## Ag3Pt (I4/mmm)
PBEsol results
energy of formation: 0.02 eV per atom

## hexagonal strontium cadmium silicide (SrCdSi) (P6₃/mmc), on the lattice of SrAgSi
r2SCAN results
lowest optical phonon at the zone centre (negative if imaginary): 70.49 cm⁻¹
resistivity from phonons at 300 K (in the basal plane): 74.53 μΩ cm
electron-phonon coupling constant λ: 0.504

## trigonal rubidium sodium platinum carbide (RbNaPtC₂) (P3m1)
HSE06 results
calculated band gap: 1.32 eV

## orthorhombic calcium metastannate (Cmcm)
PET-MAD-S 1.6 (machine-learned potential) results
volume: 12.2 Å³ per atom
measured: CaSnO3 (Pm-3m): volume 10.97 Å³/atom (diffraction)

## AlGa4As5 (R3m)
PET-OMat-S (machine-learned potential) results
shear modulus (Hill average): 38.98 GPa
Young's modulus (Hill average): 96.32 GPa
Poisson's ratio (Hill average): 0.235
Vickers hardness (empirical estimate): 5.886 GPa
longitudinal speed of sound in a polycrystal: 4.868 km/s
transverse speed of sound in a polycrystal: 2.863 km/s

## Heusler YAu₂In
mBEEF results
density of states within about 0.2 eV of the Fermi level: 0.393 states/eV per atom
mean Fermi velocity: 8.858 10⁵ m/s

## rhombohedral MgPbSSe (R3m)
PET-OMAD-S (machine-learned potential) results
remark: without LO-TO splitting
top optical phonon: 232 cm⁻¹

## trigonal V-W compound VW₂ (P3̄m1)
LAK results
density of states within about 0.2 eV of the Fermi level: 0.625 states/eV per atom
mean Fermi velocity: 4.929 10⁵ m/s